Q: What does PBE give for CoNiSb6 (#12) (under biaxial strain of +2% in the (001) plane, other dimensions fixed)?
A: The average nearest-neighbor distance is 2.584 Å, the d_min(Sb–first shell) is 2.564 Å and the longest Sb bond length in the first coordination shell is 2.623 Å.

Q: What does vdW-DF-C09 give for CoCu7 (#47)?
A: The density of states within about 0.2 eV of the Fermi energy is 0.608 states/eV per atom, the near-E_F spin polarization is -46.63 % and the maximum atom-resolved spin moment is 1.488 μ_B.

Q: What does PET-OMat-S (machine-learned potential) give for BiCd6Ga (#166) (remark: without LO-TO splitting)?
A: The highest phonon wavenumber at q = 0 (without LO–TO splitting) is 110 cm^-1.

Q: What does r2SCAN give for ordered In0.5Al1.5O3 (#8)?
A: The ΔE_f is -2.9 eV/atom.

Task: estimate the PBE result for a two-dimensional structure of ordered AlTe0.5Se0.25S0.25 (remark: doubtful).
Answer: E_vac − E_VBM 5.1 eV

Task: estimate the r2SCAN result for Ni6O8Pb (#87).
Answer: magnetization M 0.0 μB/atom

Q: What does PBEsol give for LaNbO6Pb2 (#25)?
A: The theoretical smallest direct gap is 1.986 eV.

Q: What does PBEsol give for orthorhombic Br3CsPb (#62)?
A: The theoretical band gap is 2.8 eV.

Task: estimate the PBEsol result for wurtzite ZnO (P63mc) (remark: without LO-TO splitting).
Answer: highest phonon wavenumber at q = 0 (without LO–TO splitting) 532 cm^-1
As measured, ZnO (P63mc) has a highest zone-centre phonon of 552 cm⁻¹ (the silent B1 mode, at 10 K, by inelastic neutron scattering, on a single crystal).

Q: What does PBEsol give for GeO4Ti (#65)?
A: The average volume per atom is 10 Å³ per atom.

Q: What does PBE+D3(BJ) give for MoTe4Ti (#11)?
A: The unit-cell parameter a is 6.351 Å, the unit cell dimension b is 3.531 Å, the lattice parameter c is 13.45 Å, the volumetric mass density is 7.270 g cm⁻³, the average nearest-neighbor distance is 2.728 Å and the angle β between the conventional lattice vectors a and c is 97.88 degrees.

Task: estimate the GW (G₀W₀@PBEsol) result for GaLiO2 (#123).
Answer: theoretical smallest direct gap 3.580 eV
As measured, GaLiO2 (orthorhombic, Pna21) has a band gap of 5.6 eV.

Q: What does PET-OMAD-S (machine-learned potential) give for ordered HfGe0.5Si0.5O4 (#47)?
A: The bulk modulus B_0 is 227 GPa.

Task: estimate the HSEsol result for wurtzite MgSe (+3.6% [0001]/[11-20] shear strain).
Answer: theoretical smallest direct gap 3.470 eV
Experimentally, unstrained MgSe (zincblende, F-43m) has a band gap of 4.0 eV.

Task: estimate the GW (G₀W₀@PBE) result for GeMgN2 (#156) (under an applied pressure of 12 GPa).
Answer: theoretical smallest direct gap 1.905 eV
As measured, GeMgN2 (Pna21) has a band gap of 4.28 eV (film, optical transmittance).

Q: What does rev-vdW-DF2 give for BrCsGeI2 (#123) (lattice parameters set to CsGeClI2 values) (remark: doubtful: the gap is so narrow that the bands may be crossed or inverted)?
A: The theoretical smallest direct gap is 0.096 eV.